Calculated properties

Task: estimate the r2SCAN+SOC result for HfNb5N6 (P-6m2).
Answer: formation enthalpy -1.39 eV/atom

Task: estimate the PBEsol result for rhombohedral ThCdNAs (R$\bar{3}$m) ([11$\bar{2}$0] axis strained by +1.5%, remaining dimensions unchanged).
Answer: frequency of the lowest Γ-point optical mode (negative values denote imaginary frequencies) 59.75 cm⁻¹

Q: What does HSE06 give for chalcopyrite AIS (I$\bar{4}$2d) (+1% axial strain in the [100] direction)?
A: The atomic volume is 24.9 Å^3/atom.
Experiment gives unstrained AgInS2 (I-42d) a volume of 24.16 Å³/atom (diffraction).

Q: What does PBEsol give for tetragonal intermetallic FeCo$_{4}$Ga$_{3}$ (P4/mmm)?
A: The magnetic moment is 0.66 μB/atom.

Q: What does PET-OMat-S (machine-learned potential) give for tetragonal cuprous aluminum tetrabromide (CuAlBr$_{4}$) (I$\bar{4}$)?
A: The atomic volume is 32.2 Å^3/atom.
Measurements on CuAlBr4 (P-42c) find a volume of 29.04 Å³/atom (293 K, diffraction).

Task: estimate the AM05 result for orthorhombic ordered Mg$_{0.5}$Hg$_{0.5}$S (Pmc2$_{1}$).
Answer: average electron effective mass 0.17 m_e

Q: What does rVV10 give for tetragonal intermetallic ReFe$_{4}$ (I4/mmm) (remark: doubtful: it includes the strain energy of another functional's geometry)?
A: The formation enthalpy is 0.02 eV/atom.

Task: estimate the PBEsol result for Mg2Co3Ga (R-3m) (+1% biaxial strain in the (0001) plane).
Answer: magnetic moment 0.59 μB/atom

Task: estimate the PET-OMAD-S+D3(BJ) (machine-learned potential) result for monoclinic LiGaSTe (Cc).
Answer: Debye temperature from elastic constants 231.6 K

Task: estimate the PBEsol result for orthorhombic intermetallic Pd$_{5}$In (Cmmm).
Answer: formation enthalpy -0.32 eV/atom

Q: What does mBEEF give for rhombohedral intermetallic PdInAu$_{2}$Sn$_{2}$ (R3m) (remark: doubtful: it includes the strain energy of another functional's geometry)?
A: The formation enthalpy is -0.31 eV/atom.

Task: estimate the r2SCAN result for tetragonal Hf$_{4}$CB$_{3}$ (P4/mmm).
Answer: formation enthalpy -0.63 eV/atom